When LiO4I (P21/c) is measured, the volume is 14.40 Å³/atom (diffraction). When LiO4I in I41/a is calculated with SevenNet-0 (machine-learned potential), the volume is 16 A^3/atom. We ran PBE+D3(BJ) on NaInBr4 in #156 (uniaxial [11-20] strain of -1.5%) and found that its strain energy per atom is 0.400 meV per atom and its uniaxial stress σ (positive in tension) is -0.317 GPa.